Crystal; Symmetry; Functional; Remark; Theoretical electronic band gap [eV]; observed
S6SnZn4; C222; HSEsol; -; 2.70; -
Ba3O11Pb2Si3; P-6; HSE06 hybrid DFT; -; 4.14; -
Tm3O4F; R-3m; HSE06 hybrid DFT; 4f levels left out; 6.02; -
Be6Co; R-3; r2SCAN meta-GGA; -; 0.00; -
IrS2SbZn; Pca21; r2SCAN+rVV10; -; 1.65; -
Al5C6Mg3Y; Cm; r2SCANh; -; 2.15; -
Cl5CsGe2; Pmn21; HSE06 hybrid DFT; -; 3.48; -
pyrite-type MgTe2; -; HSEsol; -; 1.79; -
F7LiSc2; I-4m2; r2SCAN meta-GGA; -; 6.33; -
Mg2(NO3)(OH)3; P21; r2SCAN+rVV10; -; 3.86; -
AsO4P; R3; HSE06 hybrid DFT; -; 5.90; -
HfTe5; Cmcm; r2SCAN+D4; -; 0.00; band gap 0.03 eV (single crystal, 185 K, ARPES)